With OFR2, we obtain for Ag8Au [No. 139] ((001) biaxial strain, ε = +1.5%) a mean density of states in a window of roughly ±0.2 eV centred on EF of 0.264 states/eV per atom.
With r²SCAN, we obtain for AlB2-type manganese diboride (remark: not the ground state) a compression modulus of 142 GPa. In the lab, MnB2 (P6/mmm) shows a bulk modulus of 169.9 GPa (powder, X-ray diffraction in a diamond anvil cell).
With r²SCAN, we obtain for Al4CuCo2 [No. 166] a ρ of 5.312 g/cc, an average distance from each atom to its closest neighbor of 2.403 angstrom, an a-axis length of 4.048 angstrom, a c lattice constant of 19.12 angstrom and a ⟨dNN⟩ (Co site, 11-fold coordination) of 2.543 angstrom.
With HSE06+BSE, we obtain for zirconium chloronitride [No. 129] an EB of the lowest-lying direct exciton of 0.475 eV and a n_BSE(589 nm) of 2.584.
Calculations on C7H4Br2Se [No. 11] with rVV10 (remark: doubtful) yield a me* of 1.22 m_0.
Calculations on C14H22CuN4 [No. 2] with HSE06+D3(BJ) (remark: doubtful: the cell isn't fully relaxed) yield a computed band gap Eg of 3.22 eV.
Calculations on Ga5FeTa [No. 123] ((001) biaxial strain, ε = -1.5%) with PBEsol yield a strain energy Es of 4.054 meV/atom and an average of the two in-plane principal stresses (tension taken as positive) of -2.952 GPa.
Calculations on Ga4In3BP8 [No. 156] with r²SCAN yield a V/N of 21.2 Å3/atom.
With PET-OMat-S (machine-learned potential), we obtain for Mg3CoAu2 [P4/mmm] (remark: without LO-TO splitting) a highest Γ-point phonon frequency of 309 cm⁻¹.
With r2SCAN+D3(BJ)-ATM+SOC, we obtain for SnCa2Ba [No. 63] ((001) biaxial strain, ε = +1.6%) a V/N of 39.4 Å3/atom.
With PET-MAD-S 1.6+D3(BJ) (machine-learned potential), we obtain for HI3 [P21/m] a V/N of 36.3 Å3/atom.
Calculations on SbGaCl6 [No. 148] with LDA yield a me* of 0.91 m_0.
With MACE-MPA-0 (machine-learned potential), we obtain for VPb2O4 [No. 139] a V/N of 14.3 Å3/atom.
With r²SCAN, we obtain for Zr3HfCa4S12 [No. 6] a computed Eg (direct) of 0.996 eV.
With PBEsol, we obtain for indium monobismuthide [No. 136] (using the InSb cell parameters) a computed band gap Eg of 0.00 eV.
Calculations on Ca2As2O7 [P-1] with r²SCAN yield a computed Eg (direct) of 4.326 eV.
Calculations on BiRu2O6 [No. 162] with r²SCAN (remark: doubtful: the average over energy may be far from the value at the Fermi level itself, and can even change the other way) yield a mean density of states in a window of roughly ±0.2 eV centred on EF of 0.817 states/eV per atom.
Calculations on Ti2WNbTe8 [No. 25] with r2SCAN+rVV10 yield a V/N of 27.2 Å3/atom.
With PET-OMAD-S (machine-learned potential), we obtain for GaInPAs [No. 25] ((001) biaxial strain, ε = +1.6%) a V/N of 24.3 Å3/atom.
With PET-OMat-S (machine-learned potential), we obtain for Hg4Zn3Se2Te5 [R3m] an enthalpy of formation of -0.29 eV per atom.
Calculations on Ta4C3P [No. 166] (using the Zr4C3P cell parameters) with PET-OMat-S (machine-learned potential) yield a compression modulus of 142 GPa.
Calculations on Ir3ZrGe4 [No. 6] with r²SCAN yield a ρ of 11.84 g/cc, an average distance from each atom to its closest neighbor of 2.507 angstrom, an a-axis length of 5.705 angstrom, a lattice constant b of 3.820 angstrom, a c lattice constant of 6.170 angstrom and an angle between the a and c axes of the conventional cell of 90.33 deg.
With r²SCAN, we obtain for CaMgW4O10 [Amm2] (on the lattice of CaMgV4O10) a mean density of states in a window of roughly ±0.4 eV centred on EF of 0.258 states/eV per atom.
Calculations on CaNiCoC2 [I-4m2] with PET-OMat-S (machine-learned potential) (remark: without LO-TO splitting) yield a highest Γ-point phonon frequency of 510 cm⁻¹.
Calculations on tritin octafluoride [No. 14] with HLE17 yield a computed Eg (direct) of 3.794 eV.
With r²SCAN, we obtain for L12 Ru3Nb (under uniaxial strain of -2.4% in the [110] direction) a mean density of states in a window of roughly ±0.2 eV centred on EF of 1.069 states/eV per atom, a mean Fermi speed of 4.952 10⁵ m/s and a σ_uniaxial (tensile > 0) of -9.087 GPa.
Calculations on Ti2I5Br [No. 8] with r²SCAN yield a total magnetic moment per atom of 0.25 Bohr magnetons per atom.
With PBEsol+DMFT, we obtain for AlCo3Mn4 [No. 71] a largest persistent d-electron local moment in the paramagnet of 1.346 μ_B, a largest instantaneous d-shell magnetic moment of 2.362 μ_B and a mass enhancement factor of 3.090.
With PBE0, we obtain for Hg3PbSSe3 [No. 156] (remark: doubtful) a computed band gap Eg of 1.37 eV.
With r²SCAN, we obtain for PaAsSe [P4/nmm] (remark: doubtful) a compression modulus of 76 GPa.
With PBEsol, we obtain for Cu5Ta [No. 189] (under uniaxial strain of +2% in the [0001] direction) a mean density of states in a window of roughly ±0.2 eV centred on EF of 0.401 states/eV per atom, a strain energy Es of 3.515 meV/atom and a σ_uniaxial (tensile > 0) of 4.910 GPa.
Calculations on Y2NiZn [P4/mmm] with HSE06 yield a V/N of 21.1 Å3/atom.